Calculated properties

| crystal | space group | case | method | remark | result | lab value |
|---|---|---|---|---|---|---|
| GaNb5Sb2 | C2/c | Cd_{Ga}, 1/4 substitution | r2SCAN | - | density of states within about 0.4 eV of the Fermi energy 0.537 states/eV per atom | - |
| Zn4NbTi | F-43m | V_{Zn}^{0}, 24-atom supercell | GAM | - | density of states within about 0.4 eV of the Fermi energy 1.038 states/eV per atom | - |
| Sn2Ge3C | Cm | - | PBEsol | - | density of states within about 0.4 eV of the Fermi energy 0.168 states/eV per atom; isotropic shear modulus μ (Hill approximation) 39.68 GPa; aggregate Young's modulus Y (VRH) 99.95 GPa; Hill-averaged Poisson ratio 0.259; aggregate compressional wave velocity V_P 4.548 km/s; polycrystalline shear wave velocity 2.592 km/s | - |
| AlNi2Ru4Ti2Si3 | I4mm | - | LDA | - | density of states within about 0.4 eV of the Fermi energy 0.524 states/eV per atom | - |
| Al3Cu2Co2 | Cm | Al_{Co}^{0} (13-fold site), 35-atom supercell | HSE06 | - | density of states within about 0.4 eV of the Fermi energy 0.194 states/eV per atom; spin polarization near E_F -16.52 %; net spin magnetic moment per cell 13.63 Bohr magnetons; maximum site-projected spin moment 1.771 Bohr magnetons | - |
| Zr3GeN | Cmcm | Sc_{Zr} (14-fold site), 1/18 substitution | mBEEF | - | density of states within about 0.4 eV of the Fermi energy 0.468 states/eV per atom | - |
| Al4CuAg2 | R3m | Sn_{Al} (next to 3 Ag, 6 Al and 3 Cu), 1/16 substitution | PBEsol | - | density of states within about 0.4 eV of the Fermi energy 0.338 states/eV per atom | - |
| Mo2NbSi6 | C222 | Nb_{Mo}^{0}, 36-atom supercell | r2SCAN | - | density of states within about 0.4 eV of the Fermi energy 0.267 states/eV per atom | - |
| Au7PtTi | Imm2 | - | HSE06 | - | density of states within about 0.4 eV of the Fermi energy 0.440 states/eV per atom; ΔH_mix relative to TiPt8 (I4/mmm) and TiAu8 (I4/mmm) 7.459 meV/atom | - |
| ordered PtS0.4Se1.2Te0.4 | Cm | V_{Pt}^{0} (next to 2 S, 3 Se and 1 Te), 30-atom supercell | GFN1-xTB (tight binding) | - | density of states within about 0.4 eV of the Fermi energy 0.414 states/eV per atom | - |
| Cs2AgPbCl6 | I4/m | neutral Ag-on-Pb antisite, 40-atom cell | optB88-vdW | - | density of states within about 0.4 eV of the Fermi energy 0.213 states/eV per atom | - |
| Bi2GaZr3Hf3 | P-62m | V_{Bi}^{0}, 27-atom supercell | GAM | - | density of states within about 0.4 eV of the Fermi energy 0.654 states/eV per atom | - |
| LaRuSn | C2/m | - | HSE06 | - | density of states within about 0.4 eV of the Fermi energy 0.336 states/eV per atom | - |
| ordered Hf2Sn0.5Ge0.5 | P4/mcc | Al_{Ge}, 25% Al doping | r2SCAN+D3(BJ)-ATM | - | density of states within about 0.4 eV of the Fermi energy 0.474 states/eV per atom | - |
| Mo5WTa6 | Immm | - | HSE06 | - | density of states within about 0.4 eV of the Fermi energy 0.646 states/eV per atom | - |
| Sc3Au3ZnSn2 | Amm2 | - | HSE06 | - | density of states within about 0.4 eV of the Fermi energy 0.287 states/eV per atom | - |
| Ni5GeS2 | I4/mmm | neutral Ni-on-Ge antisite, 32-atom cell | LDA | - | density of states within about 0.4 eV of the Fermi energy 0.799 states/eV per atom; spin polarization near E_F -8.71 %; net spin magnetic moment per cell 1.428 Bohr magnetons; maximum site-projected spin moment 0.628 Bohr magnetons | - |
| Sn6Mn6Hf | P6/mmm | - | AM05 | - | density of states within about 0.4 eV of the Fermi energy 0.562 states/eV per atom; spin polarization near E_F 0.51 %; maximum site-projected spin moment 2.198 Bohr magnetons | ordered moment 2.18 μB (for Mn, at 2 K, by neutron diffraction) |
| Fe8Ti3Sc | R3m | Cr_{Fe} (site 1 of 4), 1/24 substitution | vdW-DF-C09 | doubtful | density of states within about 0.4 eV of the Fermi energy 0.993 states/eV per atom; spin polarization near E_F -4.78 %; net spin magnetic moment per cell 33 Bohr magnetons; maximum site-projected spin moment 1.878 Bohr magnetons | - |
| Au2Sr2Ge3 | Cmcm | - | mBEEF | - | density of states within about 0.4 eV of the Fermi energy 0.323 states/eV per atom | - |
| WNbS3Se | P21/m | - | r2SCAN+D3(BJ) | - | density of states within about 0.4 eV of the Fermi energy 0.412 states/eV per atom | - |
| In | P63/m | - | HSE06 | - | density of states within about 0.4 eV of the Fermi energy 0.434 states/eV per atom | - |
| Sr2Cu3O5 | Immm | - | LDA | - | density of states within about 0.4 eV of the Fermi energy 0.479 states/eV per atom | - |
| rhombohedral MoB2 | - | N_{B} (site 2 of 2), 1/16 substitution | r2SCAN+SOC | - | density of states within about 0.4 eV of the Fermi energy 0.335 states/eV per atom | - |